Simulation summary

DFT (PBEsol) predicts that M'-yttrium tantalate in P2/c (under uniaxial strain of -2% in the [010] direction) has a theoretical band gap of 3.89 eV. Measurements on YTaO4 (P2/c) find an optical gap of 5.1 eV (at an unstated temperature, from absorption and luminescence, on a powder).
DFT (PBEsol) predicts that cubic tungsten trioxide (+2.4% uniaxial deformation along [111], cell otherwise fixed) (remark: without LO-TO splitting) has a top optical phonon of 568 cm⁻¹.
DFT (PBEsol) gives platinum palladium nickel silicide (PtPd₂NiSi₄) in Pm a shortest distance from Ni to its first shell of neighbours of 2.340 Å and a longest distance from Ni to its first shell of neighbours of 2.469 Å.
MACE-MPA-0 (machine-learned potential) predicts that InBSb₂ in R3m has a lowest optical phonon at the zone centre (negative if imaginary) of 52.98 cm⁻¹.
PET-OMAD-S (machine-learned potential) gives Sn₂GeSi in P4̄m2 (under uniaxial strain of -0.5% in the [110] direction) an energy relative to the unstrained cell of 0.109 meV/atom and a uniaxial stress, positive in tension of -0.252 GPa.
DFT (PBEsol) predicts that lead scandium tantalate in P4/mmm (fixed Ba₂ScTaO₆ cell) (remark: without LO-TO splitting) has a top optical phonon of 718 cm⁻¹. Experiment gives unstrained Pb2ScTaO6 (Fm-3m) a highest zone-centre phonon of 830 cm⁻¹ (Raman scattering).
DFT (PBEsol) predicts that Ta in Im-3m has a bulk modulus of 209 GPa. When Ta (Im-3m) is measured, the bulk modulus is 196.3 GPa (bcc, polycrystal, 298 K).
PET-OMat-S (machine-learned potential) predicts that a 2D form of niobium diselenide (under an in-plane biaxial strain of -0.5%) (remark: without LO-TO splitting) has a top optical phonon of 288 cm⁻¹.
PBE0 predicts that ReO3-type aluminum fluoride has a theoretical band gap of 10.78 eV. As measured, AlF3 (R-3c) has a band gap of 11.0 eV (approximate value).
GFN1-xTB (tight binding) gives AlB3N4 in Amm2 (at 2 GPa) a theoretical band gap of 0.49 eV.
HSE06 hybrid DFT predicts that h-boron nitride has a theoretical smallest direct gap of 4.791 eV. Experimentally, BN (hexagonal layered, P63/mmc) has a smallest direct gap of 6.36 eV (film, 300 K, photocurrent excitation spectroscopy).
DFT (PBE) predicts that PbGeSSe in Pmm2 has a density of 6.077 g/cm³, a mean distance to the nearest neighbour of 2.743 Å, a lattice constant a of 4.049 Å, a lattice constant b of 5.835 Å, a lattice constant c of 4.520 Å and a mean distance from the Ge site to its 6 nearest neighbours of 3.027 Å.
DFT (PBE) predicts that GaTiTaO6 in P42nm (at 7.5 GPa) has a change in volume of -3.351 %.
r²SCAN+SOC gives barium hafnium lead oxide (Ba₂HfPbO₆) in P4/mmm (under uniaxial strain of -2.4% in the [001] direction) (remark: doubtful) a hole mass (harmonic mean over directions) of 0.572 m_e.
revPBE predicts that beta-LiAl in Fd-3m (-1.5% biaxial strain in the (001) plane) has a volume of 16.1 Å³ per atom.
PET-MAD-S 1.6 (machine-learned potential) predicts that ZnMgAsCl in P3m1 (at a pressure of 3 GPa) has a volume of 22.3 Å³ per atom.
DFT (PBE) predicts that intermetallic Fe₄Co₃Ni in I4/mmm has a net moment of 2.14 μB per atom.
DFT (PBEsol) predicts that intermetallic NiCu in P6̄m2 has an energy relative to the CuPt type structure of 15.27 meV/atom.
DFT (PBE) gives titanium tungsten silicide (TiWSi₄) in Amm2 (+1.6% equibiaxial strain in (001), other strain components zero) a mean distance to the nearest neighbour of 2.594 Å, a shortest distance from Ti to its first shell of neighbours of 2.674 Å and a longest distance from Ti to its first shell of neighbours of 2.727 Å.
DFT (PBE) gives Ca₆SiGeO₂ in Imm2 (under uniaxial strain of +2.4% in the [100] direction) a volume of 21.6 Å³ per atom.
DFT (PBEsol) gives TaZrSiGe in Pmm2 (+1% isotropic strain within the (010) plane) a longest distance from Zr to its first shell of neighbours of 3.184 Å and a strain normal to the (010) plane of -0.963 %.
r2SCAN meta-GGA gives Mg2CdZn3O6 in Cm a lattice constant a of 12.01 Å, a lattice constant b of 3.303 Å, a lattice constant c of 7.790 Å, a density of 5.027 g/cm³, a mean distance to the nearest neighbour of 1.983 Å and a β of the conventional cell of 104.4 °.
BLYP gives niobium vanadium nitride (Nb₂VN₃) in Immm (at a pressure of 4.5 GPa) a density of states within about 0.2 eV of the Fermi level of 0.592 states/eV per atom, a spin polarisation near the Fermi level of 37.13 % and a largest spin moment on one atom of 1.549 μB.
DFT-LDA gives copper rhodium phosphide (CuRhP) in P6̄2m a density of states within about 0.2 eV of the Fermi level of 0.698 states/eV per atom.